HSE06 predicts that CsCuBi2S4 (Cmcm) has a theoretical largest eigenvalue gap in the neighborhood of the Fermi level of 1.246 eV and a theoretical energy of the lowest unoccupied state relative to the highest occupied state of 1.246 eV.
PBEsol predicts that V(I)⁰ in Ag2H2OFI (P2_1) (simulation box of 28 atoms) has a theoretical largest eigenvalue gap in the neighborhood of the Fermi level of 0.447 eV and a theoretical energy of the lowest unoccupied state relative to the highest occupied state of 0.000 eV.
HISS predicts that monoclinic AgCNS (remark: doubtful: it relaxed to a cell whose proportions differ from the given one's by over 8%) has a theoretical largest eigenvalue gap in the neighborhood of the Fermi level of 4.154 eV and a theoretical energy of the lowest unoccupied state relative to the highest occupied state of 4.154 eV. Experiment gives AgCNS (C2/c) a band gap of 3.4 eV (powder, nanostructure, diffuse reflectance).
HSE06+D3(BJ) gives Ga substituting for Be in Be2Cl3I (Cm) (1 in 12) a theoretical largest eigenvalue gap in the neighborhood of the Fermi level of 2.684 eV, a theoretical energy of the lowest unoccupied state relative to the highest occupied state of 1.407 eV, a M_tot per cell of 1 μ_B and a largest atomic spin magnetic moment of 0.324 μ_B.
HSE06 gives Ga substituting for C in CN (Pnnm) (1 in 32) a theoretical largest eigenvalue gap in the neighborhood of the Fermi level of 3.260 eV, a theoretical energy of the lowest unoccupied state relative to the highest occupied state of 1.081 eV, a M_tot per cell of 1 μ_B and a largest atomic spin magnetic moment of 0.178 μ_B.
DD-RSH-CAM gives Si(Bi) (site 1 of 3) in InBi3Se6 (Cm) (1 of 9 replaced) a theoretical largest eigenvalue gap in the neighborhood of the Fermi level of 0.376 eV, a theoretical energy of the lowest unoccupied state relative to the highest occupied state of 0.376 eV, a M_tot per cell of 1 μ_B and a largest atomic spin magnetic moment of 0.241 μ_B. In experiments on Bi1.5In0.5Se3 (alloy, R-3m), the band gap is 0.6 eV (film, optical).
HSE06 predicts that Si(Ge)⁰ in HfGe2Si3N8 (R-3m) (simulation box of 28 atoms) has a theoretical largest eigenvalue gap in the neighborhood of the Fermi level of 2.561 eV and a theoretical energy of the lowest unoccupied state relative to the highest occupied state of 2.561 eV.
HSE06 gives Sb(Bi) in BiInCs2I6 (R-3) (1 of 4 replaced) a theoretical largest eigenvalue gap in the neighborhood of the Fermi level of 1.240 eV and a theoretical energy of the lowest unoccupied state relative to the highest occupied state of 1.240 eV.
HSE06 gives V(N)⁰ (site 3 of 8) in Al2GaInN4 (Pm) (simulation box of 32 atoms) a theoretical largest eigenvalue gap in the neighborhood of the Fermi level of 2.332 eV and a theoretical energy of the lowest unoccupied state relative to the highest occupied state of 0.000 eV.
DD-r²SCANH gives Se(O) (site 1 of 2) in TaInNi2O6 (R3) (1 of 24 replaced) a theoretical largest eigenvalue gap in the neighborhood of the Fermi level of 3.517 eV, a theoretical energy of the lowest unoccupied state relative to the highest occupied state of 3.517 eV, a M_tot per cell of 0.000 μ_B and a largest atomic spin magnetic moment of 1.733 μ_B.
r²SCAN predicts that Mg(i)⁰ in Zn3CdMgO5 (Cm) (simulation box of 30 atoms) has a theoretical largest eigenvalue gap in the neighborhood of the Fermi level of 1.039 eV and a theoretical energy of the lowest unoccupied state relative to the highest occupied state of 1.039 eV.
optB88-vdW predicts that Ir substituting for V in YVO4 (I41/amd) (1 in 6) (remark: doubtful) has a theoretical largest eigenvalue gap in the neighborhood of the Fermi level of 1.629 eV. Measurements on undoped YVO4 (I41/amd) find a band gap of 3.5 eV.
HSE06 gives H(i)⁰ in PbBaF6 (R-3m) (simulation box of 24 atoms) a theoretical largest eigenvalue gap in the neighborhood of the Fermi level of 2.861 eV, a theoretical energy of the lowest unoccupied state relative to the highest occupied state of 1.483 eV, a M_tot per cell of 1 μ_B and a largest atomic spin magnetic moment of 0.218 μ_B.
HSE06 predicts that wurtzite GaAs has a theoretical largest eigenvalue gap in the neighborhood of the Fermi level of 1.377 eV and a theoretical energy of the lowest unoccupied state relative to the highest occupied state of 1.377 eV. In the lab, GaAs (F-43m) shows a band gap of 1.43 eV (bulk).
DSH gives Cd4Se3Te (P3m1) a theoretical largest eigenvalue gap in the neighborhood of the Fermi level of 1.242 eV and a theoretical energy of the lowest unoccupied state relative to the highest occupied state of 1.242 eV.
mBEEF predicts that V(S)⁰ (next to 4 Hg) in Zn3Hg3S2Se4 (P3m1) (simulation box of 48 atoms) has a theoretical largest eigenvalue gap in the neighborhood of the Fermi level of 0.714 eV and a theoretical energy of the lowest unoccupied state relative to the highest occupied state of 0.714 eV.